Computed values

Compound & Symmetry & Case & Method & Remark & Result & experiment \\
\hline
ordered Al$_{0.5}$Ga$_{0.5}$P$_{0.5}$As$_{0.5}$ & I$\bar{4}$m2 & - & HSE06 hybrid DFT & - & density of states within about 0.4 eV of the Fermi level 0.338 states/eV per atom & - \\
Ni2SiO4 & Fd-3m & Pd substituting for Ni, 1 in 8 & r2SCAN meta-GGA & - & substitution energy 2.77 eV & - \\
ZnRh$_5$W$_4$ & P4/mmm & Rh-site Ag (site 2 of 3), 10% Ag doping & SCAN & - & density of states within about 0.4 eV of the Fermi level 0.507 states/eV per atom & - \\
CaH2ZnSiO5 & Cc & neutral Si vacancy, 40-atom cell & HSE06 hybrid DFT & - & computed widest gap near the Fermi level 2.459 eV; computed gap between filled and empty levels 2.459 eV; net spin moment of the cell 2 μB; largest spin moment on one atom 0.728 μB & - \\
Pd$_2$PtGe$_4$ (10$\bar{1}$1) & R$\bar{3}$m & 13.5 Å thick film & r2SCAN+SOC & - & work function 4.75 eV & - \\
chalcopyrite CdGeAs$_2$ & - & As-site Sb, 1 of 16 replaced & DFT-LDA & - & computed widest gap near the Fermi level 0.211 eV; computed gap between filled and empty levels 0.211 eV & undoped CdGeAs2 (I-42d): band gap 0.53 eV (0 K) \\
Ga$_2$PtRh$_2$IrMn$_2$ & P$\bar{4}$m2 & - & PBEsol+DMFT & - & computed band gap 0.00 eV & - \\
MoTaS$_3$Se & P$\bar{3}$m1 & neutral vacant Mo site, supercell of 36 atoms & r2SCAN+rVV10 & - & density of states within about 0.4 eV of the Fermi level 0.359 states/eV per atom & - \\
PdPtTe$_3$Se & P3m1 & two-dimensional structure, layer count 2 & r2SCAN+D3(BJ) & - & cleavage energy 0.81 J/m2 & - \\
NiLaGe & P4/nmm & - & MS-B86bl & - & density of states within about 0.4 eV of the Fermi level 0.781 states/eV per atom & - \\
Ga$_4$CuRh$_3$ & C2/m & Rh-site Ir (12-fold site), 1 of 12 replaced & HSE12s & - & density of states within about 0.4 eV of the Fermi level 0.201 states/eV per atom & - \\
Pt$_3$NiCo$_4$W$_4$Ti$_4$ & Immm & - & optPBE-vdW & - & volume 14.1 Å³/atom & - \\
Ir$_2$FeNb & P4/mmm & - & r2SCAN meta-GGA & - & density of states within about 0.4 eV of the Fermi level 0.675 states/eV per atom; spin polarisation near the Fermi level -8.14 %; largest spin moment on one atom 2.429 μB & - \\
wolframite-type TaGaO$_4$ & P2/c & Ga-site Co, 1 of 4 replaced & DD-RSH-CAM & - & computed widest gap near the Fermi level 5.868 eV; computed gap between filled and empty levels 5.868 eV & undoped TaGaO4 (P2/c): band gap 4.61 eV (powder, diffuse reflectance) \\
CuAg$_3$La$_4$ (110) & P4/mmm & 13.1 Å thick film & DFT-LDA & doubtful: it includes the strain energy of another functional's geometry & surface energy 0.92 J/m2 & - \\
Bi$_2$In$_2$Ca (10$\bar{1}$0) & P6$_3$/mmc & 8.0 Å thick film & DFT-LDA & - & work function 4.17 eV & - \\
CrB-type ZrSi & - & Si-site Au, 1 of 12 replaced & DFT-LDA & - & density of states within about 0.4 eV of the Fermi level 0.418 states/eV per atom & - \\
RbCdIrCl6 & P312 & - & r2SCAN meta-GGA & - & computed smallest direct gap 2.658 eV & - \\
Mg15Si & P-6m2 & neutral N interstitial, 48-atom cell, Si-rich & GGA-PBEsol & - & formation energy -1.40 eV & - \\
Pt$_2$YLa$_2$ & P4/mbm & neutral Y on the Pt site, 30-atom supercell, elemental reference states & r2SCAN meta-GGA & - & formation energy 4.04 eV & - \\
RuIr4 & I4/m & (100) surface, 15.1 Å film & DFT-LDA & doubtful: it includes the strain energy of another functional's geometry & surface energy 3.90 J/m2 & - \\
ZrMgN$_2$ (110) & I4$_1$/amd & 11.0 Å thick film & r2SCAN+rVV10 & - & ionization potential 4.02 eV & - \\
Bi$_2$MgSr$_2$ & Cmc2$_1$ & - & HSE06 hybrid DFT & - & volume 35.9 Å³/atom & - \\
FeCo2Pt & I-4m2 & (100) surface, 7.2 Å film & PET-OMat-S (machine-learned potential) & - & surface energy 2.32 J/m2 & - \\